At the MACE-MPA-0 (machine-learned potential) level, NbVZr2Ti4As4 (space group Amm2, No. 38) shows a G_Hill of 69.20 GPa, a VRH-averaged elastic modulus E of 179.5 GPa, a Poisson's ratio (Hill) of 0.297, a longitudinal acoustic velocity (polycrystalline average) of 5.939 km/s, a polycrystalline shear wave velocity of 3.191 km/s and a ΘD (elastic) of 415.4 K.

At the PBEsol level, AlPb2NbO6 (space group Amm2, No. 38) shows a V/N of 12 Å³/atom.

According to HSE06, Zr2TiCo3Cu6 (space group Fmmm, No. 69) (+0.8% biaxial strain in the (001) plane) has a V/N of 13 Å³/atom.

According to r²SCAN, AgAuB2S4 (space group I-4, No. 82) has a formation enthalpy of -0.2 eV atom⁻¹.

According to PBEsol, MnRu5Al4 (space group P4/mmm, No. 123) has a lattice parameter a of 2.965 Å, a lattice constant c of 14.87 Å, a ρ_calc of 8.488 g cm⁻³ and a mean nearest-neighbor separation of 2.554 Å.

According to r²SCAN, K2LiTiCl6 (space group P-3m1, No. 164) has a formation enthalpy of -2.1 eV atom⁻¹.

According to MS0, Cd3SnSe2Te2 (space group P4mm, No. 99) has an electronic density of states near the Fermi level (within about 0.2 eV) of 0.235 states/eV per atom.

At the PBEsol level, MgMnSTe (space group P4/mmm) (remark: not the ground state) shows an electronic density of states near the Fermi level (within about 0.2 eV) of 0.325 states/eV per atom, an average electron speed at the Fermi level of 4.372 10⁵ m/s, a spin polarization near EF of -28.65 % and a maximum atom-resolved spin moment of 4.035 μB.

At the PBEsol level, Zr2N2O (space group I4/mmm) shows a formation enthalpy of -2.2 eV atom⁻¹.

According to vdW-DF-C09, IrAsS (space group Pmn2_1, No. 31) has a hole conductivity effective mass (directional harmonic mean) of 0.445 m_0.

At the HSE12s level, a 2D form of Ge2SeTe (-1.5% uniaxial strain along a shortest lattice vector) (remark: doubtful) shows an ionization potential (IP) of 4.1 eV.

According to PET-OMat-S (machine-learned potential), CoCuSb (space group F-43m, No. 216) has a C11 of 90.87 GPa, a C12 of 96.25 GPa and a C44 of 18.03 GPa.

At the PBEsol level, Rb2KCu3P2 (space group R-3m) shows a me* of 0.45 m_0.

At the rev-vdW-DF2 level, LiNiI4 (space group P2/m, No. 10) shows a magnetic moment of 0.1 μB/atom.

At the LDA level, AlB2-type tungsten diboride (remark: doubtful: it includes the strain energy of another functional's geometry) shows a formation enthalpy of -0.1 eV atom⁻¹.

According to LDA, selenium dioxide (SeO2) (space group Pmc2_1, No. 26) (-2% biaxial strain in the (010) plane) has a me* of 1.13 m_0.

At the LDA level, C8H4N2S2 (space group P21/c) shows a computed band gap Eg of 2.9 eV.

At the PET-OMat-S (machine-learned potential) level, TiNb2Cd (space group P4_2/mmc, No. 131) shows a compression modulus of 125 GPa.

According to r²SCAN, Pd5ZnAl2 (space group Cmmm, No. 65) has a computed band gap Eg of 0.0 eV.

According to rVV10, C10H14O4Pt (space group P-1, No. 2) has a V/N of 9 Å³/atom. In experiments on it, the volume is 9.54 Å³/atom (200 K, diffraction).

According to LDA, Pd2AuIn (space group P4/mmm, No. 123) has a formation enthalpy of -0.5 eV atom⁻¹.

According to MN15-L, CsIrF6 (space group R-3m) (+1.5% uniaxial strain along [0001]) has a magnetic moment of 0.2 μB/atom.

At the GFN1-xTB (tight binding) level, Ti4N5 (space group I4/m, No. 87) (+3.6% shear strain between [110] and [001]) shows an E(ε) − E(0) of 4.128 meV atom⁻¹ and a τ_shear of 3.896 GPa.

According to r²SCAN, ScTiHf2Pd12 (space group I4/mmm, No. 139) has an electronic density of states near the Fermi level (within about 0.4 eV) of 0.149 states/eV per atom.